DFT results

1. CeNi2Al3 (space group P6/mmm): rVV10 lattice parameter a 5.302 angstrom, lattice constant c 4.059 angstrom; vs measured: a = 5.329, c = 4.052 Å (polycrystal, powder X-ray diffraction)
2. zinc-blende InSb (space group F-43m, cubic): MACE-MPA-0 (a learned potential that was trained on PBE), at its own relaxed structure and not DFT's average volume per atom 36.1 A^3/atom; vs measured: volume 33.98 Å³/atom (diffraction)
3. Li2CdGeS4 (space group Pmn21): RPBE computed minimum direct band gap 2.27 eV; vs measured: band gap 3.15 eV
4. MoPt2-type VPt2 (space group Immm): DFT-r2SCAN local spin moment on V 1.13 μB
5. rock-salt RbBr (space group Fm-3m, cubic): BLYP average volume per atom 45.7 A^3/atom; vs measured: volume 40.65 Å³/atom (diffraction)
6. AuCu3-type YPd3: DFT-PBE lattice parameter a 4.128 angstrom; vs measured: a = 4.068 Å (diffraction)
7. β-CdTeO3 (space group Pnma, orthorhombic): r2SCANh formation energy per atom -1.23 eV atom⁻¹; vs measured: CdTeO3 (amorphous): formation enthalpy -618 kJ/mol
8. K3Nb2AsSe11 (space group Cc, monoclinic): revPBE average volume per atom 33.2 A^3/atom; vs measured: volume 27.76 Å³/atom (diffraction)
9. sigma-Ta2Al (space group P42/mnm, tetragonal): HSE06, corrected for spin-orbit coupling formation energy per atom -0.33 eV atom⁻¹; vs measured: formation enthalpy -34.2 kJ/mol (298 K, Knudsen effusion mass spectrometry)
10. Pb4(BO3)2(SO4) (space group P21/c), on the r2SCAN structure: DD-RSH-CAM with spin-orbit coupling computed bandgap 5.04 eV; vs measured: band gap 4.03 eV (monoclinic)
11. FePS3 (space group C2/m, monoclinic): vdW-DF2 lattice parameter a 6.080 angstrom, length of lattice vector b 10.654 angstrom, lattice constant c 6.939 angstrom, lattice angle β 107.13 °; vs measured: a = 5.947, b = 10.3, c = 6.722 Å (monoclinic C2/m layered, diffraction, on the paper's own axes)
12. CdI2-type TiTe2: MS2 net magnetic moment μ 0.00 μ_B/atom
13. Os2Si3 (space group Pbcn, orthorhombic): r2SCAN-L lattice parameter a 11.242 angstrom, length of lattice vector b 8.993 angstrom, lattice constant c 5.618 angstrom; vs measured: a = 11.094, b = 8.927, c = 5.551 Å (diffraction, on the paper's own axes)
14. PdCrO2 delafossite: BEEF-vdW bulk modulus B_0 157 GPa
15. CoF2 (space group P42/mnm): MS2 formation energy per atom -2.00 eV atom⁻¹; vs measured: formation enthalpy -666 kJ/mol (tetragonal)
16. rock-salt LiBr: vdW-DF-cx (remark: without LO-TO splitting) highest optical phonon frequency at Γ 189 1/cm; vs measured: LiBr (Fm-3m): highest zone-centre phonon 171 cm⁻¹ (film, 295 K, far-infrared transmission minimum)